Calculated properties

According to PET-MAD-S 1.6 (machine-learned potential), orthorhombic HfMoN4Nb2 (Pmm2) has a compression modulus of 246 GPa.
At the PBEsol level, t-zirconium dioxide shows a unit cell dimension a of 3.587 Å, a length of lattice vector c of 5.176 Å, a density ρ of 6.145 g/cm3, a ⟨dNN⟩ of 2.077 Å and a shortest interatomic distance involving Zr of 2.077 Å. Measurements on it find a = 5.11 Å (tetragonal, face-centred fluorite-type cell) and a density of 5.94 g/cm³ (tetragonal).
According to PBE, rhombohedral Se2Te5Zn7 (R3m) has a mean atomic volume of 28 Å³ per atom.
According to HSE06+D3(BJ)-ATM, trigonal MoSSe3W (P3m1) has a calculated minimum vertical band gap of 1.468 eV.
At the r2SCAN level, tetragonal AsGa4N2P (I-42m) shows a density ρ of 5.362 g/cm3, a ⟨dNN⟩ of 2.123 Å, a unit cell dimension a of 5.049 Å, a length of lattice vector c of 10.03 Å and an average nearest-neighbor distance at the 4-coordinate Ga site of 2.190 Å.
At the MACE-MPA-0 (machine-learned potential) level, cubic INaO4 (F-43m) shows an enthalpy of formation of -0.6 eV per atom. Measurements on INaO4 (I41/a) find a formation enthalpy of -429 kJ/mol, or -0.741 eV/atom (298 K).
According to PBE, a sheet of InBiSTe2 has a calculated bandgap energy of 0.6 eV.
According to PBE, orthorhombic BrMnP (Pca2_1) (opposite spins on successive (001) layers) has a mean atomic volume of 18 Å³ per atom.
According to optB88-vdW, rhombohedral AlGaIn2O6 (R3) (uniaxial strain ∥ [0001]: +2%, transverse dimensions constant) has a mh* (harmonic average over directions) of 1.641 m_0.
At the SCAN level, trigonal Cd3HgTe6Zn2 (P3m1) shows an average electron effective mass of 0.05 m_0.
According to SCAN, monoclinic AsNb2O10Ta (Pm) (uniaxial strain ε = -2% along [010]) has an average electron effective mass of 0.75 m_0.
At the PET-OMAD-S (machine-learned potential) level, trigonal CdSSeZn (P3m1) (uniaxial strain ∥ [0001]: +3.6%, transverse dimensions constant) (remark: without LO-TO splitting) shows a highest phonon wavenumber at q = 0 (without LO–TO splitting) of 253 cm⁻¹.
According to PBEsol, monoclinic ordered Sn0.5Ge0.5 (Pm) has a unit cell dimension a of 7.495 Å, a cell parameter along the b axis of 4.323 Å, a length of lattice vector c of 10.55 Å, a density ρ of 5.574 g/cm3, a ⟨dNN⟩ of 2.606 Å and a ∠(a, c) of the conventional cell of 90.08 °.
At the r2SCAN level, sulvanite-type copper niobium sulfide shows a mean atomic volume of 21 Å³ per atom. Measurements on it find a volume of 20.80 Å³/atom (294 K, diffraction).
At the LDA level, MnI2 (C2/m) shows a mean atomic volume of 31 Å³ per atom.
According to PET-MAD-S 1.6+D3(BJ) (machine-learned potential), rhombohedral Sb2Se2Te (R-3m) ((0001)-plane biaxial strain: -1%) has a min. optical phonon freq. at Γ (imag. as negative) of 62.25 cm⁻¹.
According to HSE06@PBE, 3R-molybdenum disulphide ((0001)-plane biaxial strain: +2.25%) has a calculated minimum vertical band gap of 1.982 eV.
At the PBEsol level, rhombohedral Mg6O12STe (R-3) (remark: without LO-TO splitting) shows a highest phonon wavenumber at q = 0 (without LO–TO splitting) of 799 cm⁻¹.
At the PBEsol level, monoclinic GeHfSi3Ti3 (Pm) ((010)-plane biaxial strain: +0.8%) shows a mean atomic volume of 16 Å³ per atom.
According to HSE06@PBE, tetragonal Zn2SnO4 (zinc orthostannate) (I-42d) has a calculated minimum vertical band gap of 2.613 eV.
At the SCAN level, AuSe2NbO7 (Cmcm) (remark: doubtful: it includes the strain energy of another functional's geometry) shows an enthalpy of formation of -1.3 eV per atom.
At the PET-OMAD-S (machine-learned potential) level, Pb5ZnS5Se (P2) shows a min. optical phonon freq. at Γ (imag. as negative) of -27.74 cm⁻¹.
At the TPSS level, fcc nickel (FM spin arrangement) shows a DOS within ~0.4 eV of EF of 1.465 states/eV per atom, a spin polarisation near the Fermi level of -72.44 % and a maximum local spin moment of 0.704 Bohr magnetons. When Ni (fcc, Fm-3m) is measured, the ordered moment is 0.6 μB (for Ni, 0 K, neutron diffraction).
According to rSCAN, tetragonal HfO6Pb2Ti (P4mm) has a mh* (harmonic average over directions) of 0.542 m_0.